First-principles data

1. PrH2 (Fm-3m): DFT (PBE) a 5.556 Å; vs experimental value: a = 5.491 Å (diffraction)